Computed values

formula	symmetry	system	functional	remark	result	expt.
IrPt₂PdSi₄	Pm	Ge at the Si position (Ge_Si) (site 4 of 4), doped with 12.5% germanium	revTPSS	-	N(E) within ~0.4 eV of EF 0.243 states/eV per atom	-
Sc6AsS5	C2/m	-	HSE	-	N(E) within ~0.4 eV of EF 0.392 states/eV per atom	-
LaYAl₂	P4/mmm	(110) slab, t_film = 5.2 Å	r²SCAN	-	work function Φ 2.85 eV	-
Mn₃Ge	P6₃/mmc	(0001) slab, t_film = 4.1 Å	GGA-PBEsol	-	E_surf 2.01 J/m^2	-
ilmenite-type ZnSnO3	R-3	(10-11) surface, 17.5 Å film	r²SCAN	-	VBM depth below vacuum 7.02 eV	-
anti-ThCr2Si2-type La₂BiO₂	-	Na at the Bi position (Na_Bi), substituted fraction x = 1/5	r2SCAN+D3(BJ)+SOC	-	N(E) within ~0.4 eV of EF 0.186 states/eV per atom	-
MgLa2Zn	Fm-3m	(110) surface, 8.0 Å film	r²SCAN	-	average nearest-neighbor distance ⟨dNN⟩ 3.220 angstrom; film thickness t from the outermost nuclear positions 5.937 angstrom; shortest interatomic distance 3.109 angstrom	-
MgSb₄Te₇	P-3m1	-	HSE06+D3(BJ)	-	theoretical largest gap near EF 0.348 eV; theoretical HOMO-LUMO energy gap ΔEHL 0.348 eV	-
TaW₃	Immm	-	GGA-PBEsol	-	volume per atom 16.1 A^3/atom	-
MgCuAs	-	(11-20) film, thickness: approx. 8 Å, indexing: ordered cell, substitution: Hg for outermost Mg	HSE	-	theoretical Eg (direct) 0.779 eV	-
α-Si₃N₄	P31c	Re at the Si position (Re_Si) (site 1 of 2), substituted fraction x = 1/12	GGA-PBEsol	doubtful	theoretical largest gap near EF 1.636 eV	undoped Si3N4 (P31c): optical gap = 5.6 eV (powder, diffuse reflectance edge)
SrCaAuAg	-	(110) film, about 8 Å thick, with Hg for the outermost Ag	PBEsol+D3(BJ)	-	work function Φ 2.90 eV	-
Ti₃Zn₂O	P4₁32	(001) slab, t_film = 10.1 Å	HISS	-	work function Φ 3.73 eV	-
KNiCl3	C2/m	-	HSE	-	net magnetic moment μ 0.40 Bohr magnetons per atom	-
Zr₃PtPd₂Zn₃	P-62m	(10-10) slab, t_film = 12.3 Å	GGA-PBEsol	-	E_surf 2.02 J/m^2	-
CaV₄O₁₀	Pm	Cr at the vanadium position (Cr_V) (site 2 of 4), substituted fraction x = 1/8	r²SCAN	-	N(E) within ~0.4 eV of EF 0.173 states/eV per atom; spin polarization around the Fermi energy 35.06 %; total spin moment per cell 1.54 μB; maximum local spin moment 0.884 μB	-